Simulation summary

## CaCd (Pnma, No. 62)
WC results
density of states within about 0.2 eV of the Fermi level: 0.845 states/eV per atom

## CaVNO2 (I4/mcm)
HSE06 hybrid DFT results
remark: doubtful
calculated smallest direct gap: 0.602 eV

## MnS₂ (R-3m, No. 166)
r²SCAN+rVV10 results
volume: 20.1 Å³/atom
lab value: MnS2 (Pa-3): volume 18.76 Å³/atom (diffraction)

## SrAlGeH (P3m1, No. 156), +2% biaxial strain in the (10-10) plane
rev-vdW-DF2 results
lowest optical phonon at the zone centre (negative if imaginary): 112.9 cm⁻¹

## hcp Ru (P6₃/mmc, No. 194), -1.6% biaxial strain in the (0001) plane
GFN1-xTB (tight binding) results
remark: without LO-TO splitting
highest zone-center phonon: 195 cm-1

## C₄H₅F₃O₃ (P-1, No. 2)
TPSSh results
calculated band gap: 6.27 eV

## MnCoP (P-62m, No. 189), on the lattice of MnRhP
r2SCAN meta-GGA results
transverse speed of sound in a polycrystal: 2.853 km/s
elastic Debye temperature: 392.6 K

## Pt₂Al₃ (P-3m1, No. 164), +1.2% uniaxial strain along [0001]
HSE06 hybrid DFT results
calculated band gap: 0.00 eV